HSE06 predicts that Zr4CuZn (P4/mmm) (on the lattice of Ti4CuZn) has a frequency of the lowest Γ-point optical mode (negative values denote imaginary frequencies) of 100.5 cm^-1.
HSE06 gives IrAgK2Cl6 (P-3m1, trigonal) (ε = +1% along [1-100], all other strain components zero) a calculated lowest direct band-gap energy E_dir of 3.594 eV, an E(ε) − E(0) of 0.188 meV per atom and a uniaxial stress (+ tensile, − compressive) of 0.186 GPa.
HSE06 predicts that Cd2AuZr (P4/mmm, tetragonal) has an atomic volume of 20.4 Å³ per atom.
LAK predicts that Al2GaScN4 (Pmm2, orthorhombic) has a calculated band gap of 3.35 eV.
evGW0@r²SCAN gives TiSr2O4 (Pbam, orthorhombic) (in the Sr2HfO4 lattice) a calculated band gap of 4.94 eV. As measured, unstrained TiSr2O4 (I4/mmm) has a band gap of 3.5 eV (powder, UV-Vis against BaSO4).
PBEsol gives LiIO3 (Pmn21, orthorhombic) a hole eff. mass (directional harmonic avg.) of 1.634 m_0 and an optical transition energy (median) of 6.445 eV.
PBEsol predicts that RhTa5 (P4/mmm, tetragonal) has a density of states N(E) averaged over approximately EF ± 0.4 eV of 0.817 states/eV per atom.
HSE06 gives InAlCdO4 (Imma, orthorhombic) an enthalpy of formation of -1.98 eV per atom.
PBEsol predicts that Zr2CS MAX phase (P63/mmc) (+1.5% biaxial strain in the (10-10) plane) has a λ of 0.142 and a 300 K electron mean free path of 21.46 nm.
PBEsol predicts that Ru3CoNi2 (Pmmm) (on the lattice of Fe3CoNi2) (remark: without LO-TO splitting) has an ω_max(Γ) of 315 cm^-1.
MACE-MPA-0 (machine-learned potential) predicts that Sr2SiO4 (P21/m, monoclinic) (remark: without LO-TO splitting) has an ω_max(Γ) of 873 cm^-1.
r2SCAN predicts that CaBa3N2O (P4/mmm, tetragonal) has a density of states N(E) averaged over approximately EF ± 0.2 eV of 0.629 states/eV per atom.
HSE06 predicts that Cs2YbCl4 (I4/mmm) has a frequency of the lowest Γ-point optical mode (negative values denote imaginary frequencies) of 31.29 cm^-1.
r2SCAN predicts that Ga2Fr2Sb2O (C2/m, monoclinic) has a frequency of the lowest Γ-point optical mode (negative values denote imaginary frequencies) of 36.06 cm^-1.
HSE06+D3(BJ) predicts that S (C2/m, monoclinic) (remark: without LO-TO splitting) has an ω_max(Γ) of 773 cm^-1. When S (Fddd) is measured, the highest zone-centre phonon is 477 cm⁻¹ (the highest of the modes with A_g symmetry, below 20 K, by vibrational spectroscopy).
PBEsol gives InSc7N8 (P4/mmm, tetragonal) a frequency of the lowest Γ-point optical mode (negative values denote imaginary frequencies) of 89.31 cm^-1.
PBEsol predicts that FePt2Ni (P4/mmm) has an atomic volume of 13.2 Å³ per atom.
AM05 predicts that PdBa2 (I4/mmm, tetragonal) has an enthalpy of formation of -0.30 eV per atom.
rSCAN predicts that PdLaSb (F-43m, cubic) has a conduction-band effective mass of 0.49 m_0.
PBEsol predicts that Sc2Ir3Ga (R-3m) has an atomic volume of 16.2 Å³ per atom.
r2SCAN gives chalcopyrite MgSiAs2 (I-42d) (+0.8% biaxial strain in the (100) plane) a frequency of the lowest Γ-point optical mode (negative values denote imaginary frequencies) of 86.25 cm^-1, an isotropic average of the lattice thermal conductivity tensor at 300 K of 21.73 W/(m·K), a κ_lat ⊥ c at 300 K of 21.53 W/(m·K), a c-axis phonon thermal conductivity κph at T = 300 K of 22.15 W/(m·K) and a lattice thermal conductivity (κxx + κyy + κzz)/3 at 300 K with one isotope per element of 21.99 W/(m·K).
rMS-RPBEl gives Sn3RuLa (I4mm, tetragonal) a density of states N(E) averaged over approximately EF ± 0.2 eV of 0.403 states/eV per atom.
PBEsol predicts that Zr4CN3 (I4/mmm, tetragonal) has an elastic stiffness coefficient c33 of 554.3 GPa, an elastic stiffness coefficient c44 of 141.6 GPa, a Hill-averaged Poisson ratio of 0.230, a vL (polycrystal) of 8.230 km s⁻¹, a transverse sound velocity vt of the polycrystalline aggregate of 4.871 km s⁻¹ and a Debye temperature from elastic constants of 701.0 K.
PBEsol predicts that In3AuTi4 (P4/mmm, tetragonal) has a K0 of 117 GPa.